Simulation summary

crystal	symmetry	case	observed	theory	volume per atom [Å^3/atom]
NaNbWO₆	No. 113	-	-	DFT-PBEsol	12
HfZr₃Ti₃Ga	No. 156	-	-	PET-OMAD-S (machine-learned potential)	19
CoNi₂Ga	No. 123	under biaxial strain of -2% in the (001) plane	-	DFT-r2SCAN	11
KGdTe₂	No. 166	+1.5% [11̄00] uniaxial strain	unstrained KGdTe2 (R-3m): volume = 35.66 Å³/atom (diffraction)	DFT-PBEsol	35
Sn₂In₂Te₅	No. 156	P3m1-ordered, unlike-pair fraction 36%	-	r2SCAN+rVV10	32
B₇N₃P₃As	No. 44	-	-	DFT-PBEsol	9
In₅PAs₄	No. 139	-	-	DFT-r2SCAN	23
Fe₄PtNi	No. 191	under biaxial strain of +1% in the (0001) plane	-	EAM (force field)	12
MgTiCdGa	No. 47	under biaxial strain of -1% in the (010) plane	-	DFT-PBEsol	17
BaCaGeS4	P21/m	-	-	DFT-PBEsol	25
MgGaB₄	No. 191	-	-	PET-MAD-S 1.6 (machine-learned potential)	9
MnRhPt₆	No. 139	-	-	DFT-PBEsol	15